Simulation summary

At the at 1064 nm, r²SCAN carried to HSE06's gap by Miller's rule level, chalcopyrite CaGeN2 (wavelength: 1064) shows a maximum phase-matched d_eff at 1064 nm of 6.26 pm/V, a phase-matched figure of merit d_eff²/n³ at 1064 nm of 3.48 pm²/V², an orientationally averaged second-order non-linear coefficient d for a 1064 nm pump of 5.75 pm/V and a d_max at 1064 nm for E(2ω) ∥ E(ω) of 7.86 pm/V.
At the Boltzmann equation in r²SCAN, with Ge's mass set to 118.7 level, Ga2GeTe (I-42d, tetragonal) (temperature: 300, mass of: Ge, mass: 118.7) shows a directionally averaged κ_L at room temperature from the r2SCAN phonon BTE with one element's mass altered of 10.45 W/(m K), a lattice thermal conductivity along the most conductive direction at room temperature (BTE, r2SCAN, atomic mass of one element changed) of 10.80 W/(m K), a smallest principal component of the lattice thermal conductivity tensor at room temperature from the Boltzmann transport equation with r²SCAN and a modified mass for one element of 9.76 W/(m K), a r2SCAN-BTE phonon thermal conductivity anisotropy factor (highest/lowest direction) at room temperature after changing the atomic mass of one element of 1.11, a direction-averaged κ_L at room temperature without isotope scattering (r2SCAN phonon BTE, modified atomic mass for one element) of 10.79 W/(m K) and an average frequency-normalised phonon broadening at room temperature from Boltzmann transport in r2SCAN with a modified mass for one element of 0.80 %.
At the Boltzmann equation in r²SCAN, with Al's mass set to 69.7 level, Ba5Al6O14 (Cmc21, orthorhombic) (temperature: 300, mass of: Al, mass: 69.7) shows a share of κ_lat due to interband phonon tunnelling at room temperature (r2SCAN, Boltzmann equation, mass substitution on one element) of 14.50 %, a four-phonon contribution to the total scattering rate of heat-carrying phonons at room temperature with one element's mass modified (BTE, r2SCAN) of 5.8 %, a mean free path above which phonons carry half of the heat at room temperature (Boltzmann transport equation, r²SCAN, altered mass for one element) of 56.0 nm, a lattice thermal conductivity along the a axis at room temperature from the Boltzmann transport equation in r2SCAN with the atomic mass of one element changed of 2.68 W/(m K), a b-direction κ_ph at room temperature from the Peierls–Boltzmann equation at the r²SCAN level, with one element assigned a different atomic mass of 3.06 W/(m K) and a lattice thermal conductivity along the c axis at room temperature (BTE, r2SCAN, one element's mass modified) of 2.55 W/(m K).
According to anisotropic Eliashberg theory in r²SCAN, Sc3RuSi3 (C2/m, monoclinic) (spin-orbit: if heavy) has a superconducting transition temperature from anisotropic Eliashberg theory in r2SCAN, including any correction for spin-orbit coupling of 0.0 K.
As measured, Cr2WO6 (P42/mnm) has a volume of 10.28 Å³/atom (diffraction). At the r²SCAN+U+rVV10 level, inverse trirutile Cr2WO6 shows a volume of 10.3 Å³/atom.
According to r²SCAN, Y5AlS4 (I4/m, tetragonal) has an electron-phonon resistivity at room temperature along the direction of highest conductivity of 22.51 μΩ-cm.
According to r²SCAN, NaZn2GaSe4 (I-42m, tetragonal) has a calculated smallest direct gap of 1.84 eV.
According to r²SCAN, Os2AuBe3 (P4/mmm) has a volume of 11.5 Å³/atom.